Task: estimate the PBEsol result for Cu3O2Se in P-6m2.
Answer: ρ 6.222 g/cm³, mean distance to the closest neighbouring atom 1.936 Å, lattice constant a 3.475 Å, c-axis lattice parameter 15.39 Å and d_avg (O site to first-shell neighbours) 2.027 Å

Task: estimate the PBEsol result for Al4 Co1 Nd1 in Pmma, #51.
Answer: ρ 5.039 g/cm³, mean distance to the closest neighbouring atom 2.520 Å, lattice constant a 7.557 Å, lattice parameter b 3.996 Å, c-axis lattice parameter 6.790 Å and avg. NN distance at the Nd site (13 neighbors) 3.159 Å

Task: estimate the PBEsol result for B5AlSb6 in P3m1.
Answer: ρ 5.802 g/cm³, mean distance to the closest neighbouring atom 2.291 Å, lattice constant a 3.759 Å, c-axis lattice parameter 18.98 Å and avg. NN distance at the B site (4 neighbors) 2.285 Å

Q: What does PBEsol give for C1 Si1 in P-6m2, #187?
A: The ρ is 3.719 g/cm³, the mean distance to the closest neighbouring atom is 2.081 Å, the lattice constant a is 2.839 Å, the c-axis lattice parameter is 2.565 Å and the minimum distance from Si to any other atom is 2.081 Å.
As measured, C1 Si1 (α, P63mc) has a density of 3220 kg/m³, or 3.22 g/cm³ (298 K).

Q: What does PBEsol give for Cu2ZnSnSe4 in I-42m?
A: The ρ is 5.731 g/cm³, the mean distance to the closest neighbouring atom is 2.420 Å, the lattice constant a is 5.666 Å, the c-axis lattice parameter is 11.32 Å and the avg. NN distance at the Zn site (4 neighbors) is 2.462 Å.
In the lab, it shows a density of 5.67 g/cm³ (stannite, 298 K) and a = 5.688, c = 11.401 Å (powder XRD).

Task: estimate the PBE result for cubic BaTiO3 in Pm-3m.
Answer: ρ 5.919 g/cm³, mean distance to the closest neighbouring atom 2.182 Å, lattice constant a 4.029 Å and avg. NN distance at the Ba site (12 neighbors) 2.849 Å
Experiment gives it a density of 6 g/cm³ (cubic perovskite) and a = 3.98 Å (E2_1 (perovskite type)).

Q: What does PBE give for Ga1 Li2 O4 V1 in P2/m, #10?
A: The ρ is 4.486 g/cm³, the mean distance to the closest neighbouring atom is 2.047 Å, the lattice constant a is 5.196 Å, the lattice parameter b is 2.905 Å, the c-axis lattice parameter is 5.200 Å and the conventional-cell β is 110.6 °.

Task: estimate the PBE+D3(BJ) result for Se1 Sn1 Te1 in P3m1, #156.
Answer: ρ 6.548 g/cm³, mean distance to the closest neighbouring atom 2.912 Å, lattice constant a 3.955 Å, c-axis lattice parameter 24.36 Å and avg. NN distance at the Sn site (6 neighbors) 2.961 Å

Q: What does PBE+D3(BJ) give for Sn4S5Se3 in Cm (Cm order with 54% unlike pairs)?
A: The ρ is 5.093 g/cm³, the mean distance to the closest neighbouring atom is 2.621 Å, the lattice constant a is 24.42 Å, the lattice parameter b is 3.735 Å, the c-axis lattice parameter is 6.455 Å and the conventional-cell β is 105.1 °.

Q: What does PBEsol give for CoPd in R-3m?
A: The ρ is 10.72 g/cm³, the mean distance to the closest neighbouring atom is 2.610 Å, the lattice constant a is 2.643 Å, the c-axis lattice parameter is 12.71 Å and the minimum distance from Pd to any other atom is 2.610 Å.

Task: estimate the PBE result for Co3 Fe4 Pt1 in Cmmm, #65.
Answer: ρ 10.16 g/cm³, mean distance to the closest neighbouring atom 2.475 Å, lattice constant a 5.847 Å, lattice parameter b 11.61 Å, c-axis lattice parameter 2.867 Å and avg. NN distance at the Pt site (14 neighbors) 2.728 Å

Q: What does PBEsol give for Ag2 Hg1 Si1 Te4 in I-42m, #121?
A: The ρ is 6.435 g/cm³, the mean distance to the closest neighbouring atom is 2.634 Å, the lattice constant a is 6.292 Å, the c-axis lattice parameter is 12.45 Å and the avg. NN distance at the Ag site (4 neighbors) is 2.731 Å.

Task: estimate the PBE+D3(BJ) result for Au1 Ga1 Te2 in P-6m2, #187.
Answer: ρ 6.932 g/cm³, mean distance to the closest neighbouring atom 2.724 Å, lattice constant a 4.595 Å, c-axis lattice parameter 20.51 Å and d_avg (Te site to first-shell neighbours) 2.758 Å

Q: What does PBE+D3(BJ) give for Hf1 I8 Sn1 in P2, #3?
A: The ρ is 5.445 g/cm³, the mean distance to the closest neighbouring atom is 2.797 Å, the lattice constant a is 7.041 Å, the lattice parameter b is 8.358 Å, the c-axis lattice parameter is 7.139 Å and the conventional-cell β is 107.7 °.

Task: estimate the PBEsol result for Ag3 Au2 Cu1 Sn2 in Amm2, #38.
Answer: ρ 11.98 g/cm³, mean distance to the closest neighbouring atom 2.838 Å, lattice constant a 4.720 Å, lattice parameter b 5.840 Å, c-axis lattice parameter 10.24 Å and avg. NN distance at the Au site (12 neighbors) 2.925 Å

Q: What does PBE+D3(BJ) give for Cu1 Ga1 I4 in P2/m, #10?
A: The ρ is 5.858 g/cm³, the mean distance to the closest neighbouring atom is 2.808 Å, the lattice constant a is 6.604 Å, the lattice parameter b is 3.988 Å, the c-axis lattice parameter is 6.899 Å and the conventional-cell β is 90.98 °.

Task: estimate the PBE result for O4 Ru3 in Fd-3m, #227 (remark: doubtful).
Answer: ρ 7.514 g/cm³, mean distance to the closest neighbouring atom 2.043 Å, lattice constant a 8.659 Å and d_avg (Ru site to first-shell neighbours) 2.067 Å

Q: What does PBE give for ordered Sn0.25Si0.75 in P3, #143?
A: The ρ is 3.545 g/cm³, the mean distance to the closest neighbouring atom is 2.431 Å, the lattice constant a is 7.018 Å, the c-axis lattice parameter is 6.687 Å and the avg. NN distance at the Sn site (4 neighbors) is 2.642 Å.

Task: estimate the PBE+D3(BJ) result for Pt1 Se4 Ti1 in P2/m, #10.
Answer: ρ 7.460 g/cm³, mean distance to the closest neighbouring atom 2.539 Å, lattice constant a 5.648 Å, lattice parameter b 3.644 Å, c-axis lattice parameter 6.047 Å and conventional-cell β 91.64 °

Q: What does PBEsol give for Al1 As3 Ga1 In1 in Cm, #8?
A: The ρ is 4.934 g/cm³, the mean distance to the closest neighbouring atom is 2.480 Å, the lattice constant a is 13.61 Å, the lattice parameter b is 4.103 Å, the c-axis lattice parameter is 5.813 Å and the conventional-cell β is 115.2 °.

Q: What does PBEsol give for C2 Si1 Ta1 in P6_3mc, #186?
A: The ρ is 7.966 g/cm³, the mean distance to the closest neighbouring atom is 1.954 Å, the lattice constant a is 3.188 Å, the c-axis lattice parameter is 11.04 Å and the avg. NN distance at the Ta site (4 neighbors) is 2.068 Å.

Task: estimate the rev-vdW-DF2 result for CrS2 in I-42d.
Answer: ρ 3.023 g/cm³, mean distance to the closest neighbouring atom 2.172 Å, lattice constant a 5.101 Å, c-axis lattice parameter 9.808 Å and minimum distance from Cr to any other atom 2.172 Å

Task: estimate the r2SCAN+D3(BJ) result for B3 In1 N4 in Imm2, #44.
Answer: ρ 3.715 g/cm³, mean distance to the closest neighbouring atom 1.521 Å, lattice constant a 2.681 Å, lattice parameter b 13.29 Å, c-axis lattice parameter 5.102 Å and avg. NN distance at the In site (3 neighbors) 1.878 Å

Q: What does rev-vdW-DF2 give for Pt2 S3 Se3 Ti1 in P3m1, #156?
A: The ρ is 7.126 g/cm³, the mean distance to the closest neighbouring atom is 2.473 Å, the lattice constant a is 3.595 Å, the c-axis lattice parameter is 16.05 Å and the avg. NN distance at the Ti site (6 neighbors) is 2.572 Å.